With GW (G₀W₀@PBE), we obtain for Na2MgHgF6 [R3] (+1% uniaxial strain along [1-100]) a calculated lowest direct bandgap of 6.088 eV. Calculations on CaTlSbBr2Cl4 [C2] with HSE06 yield a calculated lowest direct bandgap of 3.912 eV. Calculations on MgTiAu4 [Cmmm] with HSE06 yield a density of states within about 0.2 eV of the Fermi energy of 0.257 states/eV per atom, a polycrystalline shear modulus in the Voigt-Reuss-Hill approximation of 51.90 GPa, a Young's modulus E in the Hill approximation of 138.7 GPa, a Poisson's ratio from the Hill-averaged bulk and shear moduli of 0.336, a longitudinal sound speed in the polycrystalline material of 3.872 km/s and a S-wave velocity of the polycrystalline material of 1.923 km/s. Calculations on zirconium triselenide [P2_1/m] (+1% [010] uniaxial strain) with optPBE-vdW yield a volume per atom of 25 A^3/atom. In experiments on unstrained ZrSe3 (P21/m), the volume is 23.74 Å³/atom (diffraction). With r2SCAN+D3(BJ), we obtain for CuAlTe2 [Pm] (at 1 GPa) a volume per atom of 25 A^3/atom. Calculations on trigonal barium disilicide (+2.4% [0001] uniaxial strain) with rSCAN yield a density of states within about 0.2 eV of the Fermi energy of 0.255 states/eV per atom and a mean carrier speed at the Fermi energy of 5.654 10⁵ m/s. With PET-OMat-S (machine-learned potential), we obtain for PtAl7 [Fmmm] a volume per atom of 16 A^3/atom. Calculations on BeAg2TiS4 [I-42m] (-3% uniaxial strain along [100]) with PBEsol yield a lowest zone-center optical phonon frequency (negative if imaginary) of 43.25 cm⁻¹. With HSE06, we obtain for TiPtNiZn [I-4m2] (remark: doubtful: it includes the strain energy of another functional's geometry) an E_f of -0.7 eV atom⁻¹. Calculations on ordered Hf0.5Zr0.5TaSi [I4mm] with PBEsol yield a density of states within about 0.2 eV of the Fermi energy of 0.461 states/eV per atom, a polycrystalline shear modulus in the Voigt-Reuss-Hill approximation of 67.37 GPa, a Young's modulus E in the Hill approximation of 178.4 GPa, an elastic constant C11 of 214.7 GPa, an elastic constant C12 of 192.7 GPa and an elastic constant C13 of 88.59 GPa. With HSE06+BSE, we obtain for HfSnO4 [P-42_1m] a n at 589 nm including e–h interaction of 2.050. With PBEsol, we obtain for AgZnPO4 [I-4] (-1.6% biaxial strain in the (001) plane) a lowest zone-center optical phonon frequency (negative if imaginary) of 73.93 cm⁻¹, a mean clamped-ion dielectric constant of 3.156, a long-wavelength refractive index n_∞ averaged over polarisation directions of 1.776 and an optical birefringence (extraordinary minus ordinary) of 0.002. With r2SCAN, we obtain for ordered Ge0.5Si0.5HfSb [P-4m2] (at the lattice parameters of GeNb2SiSb2) a 300 K lattice-scattering resistivity in the basal plane of 12.23 uOhm cm, a ρ_c (phonon-limited, 300 K) of 41.70 uOhm cm, a λ_e-ph of 0.299 and a mean free path l_e of conduction electrons at 300 K of 11.70 nm. With r2SCAN, we obtain for Sr2AuAs [Fm-3m] (remark: without LO-TO splitting) a highest phonon wavenumber at q = 0 (without LO–TO splitting) of 127 cm⁻¹. Calculations on BaSrZnTeO6 [Cm] with PBEsol yield a unit-cell parameter a of 9.814 Å, a b-axis length of 5.678 Å, a lattice constant c of 5.708 Å, a calculated density of 6.587 g/cc, an average nearest-neighbour interatomic distance of 2.095 Å and a β angle of the conventional unit cell of 125.5 °. Calculations on scheelite-type strontium molybdate ((001) plane strained biaxially by -0.75%) with GLLB-SC yield a calculated lowest direct bandgap of 6.010 eV. With WC, we obtain for RbCsMgBrCl3 [I4mm] (+3% biaxial strain in the (001) plane) a lowest zone-center optical phonon frequency (negative if imaginary) of 45.37 cm⁻¹. Calculations on ordered Ga0.5Al0.5Sb [P3m1] (+2% [0001] uniaxial strain) with M08-HX yield a calculated lowest direct bandgap of 3.239 eV. With r2SCAN, we obtain for magnesium indium sulfide [P-42m] a volume per atom of 25 A^3/atom. When MgIn2S4 (Fd-3m) is measured, the volume is 21.80 Å³/atom (diffraction). Calculations on SbSeCl [C2/m] with HSE06+D3(BJ) yield a volume per atom of 27 A^3/atom. With PBEsol, we obtain for SrPt2As2 [I4/mmm] an elastic constant C33 of 157.5 GPa, an elastic constant C44 of 28.92 GPa, a polarization-averaged intraband plasma energy of 4.772 eV, an intraband plasma energy for polarisation parallel to the basal plane of 5.259 eV, a directionally averaged resistivity–mean free path product of 15.35 10⁻¹⁶ Ω m² and a basal-plane ρλ of 13.09 10⁻¹⁶ Ω m². Calculations on SrBi2O6 [P-31m] ((10-10) plane strained biaxially by +4.5%) with PBEsol yield a volume per atom of 17 A^3/atom. Experiment gives unstrained SrBi2O6 (P-31m) a volume of 15.77 Å³/atom (diffraction). With HSE06, we obtain for V2MoO8 [Cmm2] (+2% [100] uniaxial strain) a calculated band-gap energy of 2.2 eV. With r2SCAN, we obtain for LaLuCu2O2Se2 [P4mm] ((100) plane strained biaxially by +1%) a static dielectric constant ε_0 of 23. With HSE06, we obtain for lanthanum cobaltite [R-3c] a calculated lowest direct bandgap of 2.658 eV. Experiment gives it a band gap of 0.3 eV (at an unstated temperature, by optical conductivity). Calculations on FeNi5 [Cmmm] with PBEsol yield a lowest zone-center optical phonon frequency (negative if imaginary) of 192.5 cm⁻¹. With PET-OMat-S (machine-learned potential), we obtain for FePt2Ni [P4/mmm] (+1% biaxial strain in (001), no Poisson relaxation) (remark: without LO-TO splitting) a highest phonon wavenumber at q = 0 (without LO–TO splitting) of 210 cm⁻¹. With PET-MAD-S 1.6 (machine-learned potential), we obtain for TiRu2Sb [P4/mmm] an elastic constant C44 of 64.74 GPa, a Poisson's ratio from the Hill-averaged bulk and shear moduli of 0.311, a longitudinal sound speed in the polycrystalline material of 5.228 km/s, a S-wave velocity of the polycrystalline material of 2.737 km/s and a Debye temperature derived from elastic moduli of 365.8 K. Calculations on chalcopyrite MgSnP2 with r2SCAN+D3(BJ)-ATM yield a static dielectric constant ε_0 of 11. With r2SCAN, we obtain for CsLiSnBr5Cl [P1] an effective mass of electrons of 1.01 m0. With PBEsol, we obtain for lanthanum lutetium oxide [P-6m2] a calculated band-gap energy of 1.8 eV. Experimentally, LaLuO3 (perovskite, Pnma) has an optical gap of 5.6 eV. With PET-MAD-S 1.6 (machine-learned potential), we obtain for Cs2Na2PoTe [Imma] a volume per atom of 41 A^3/atom.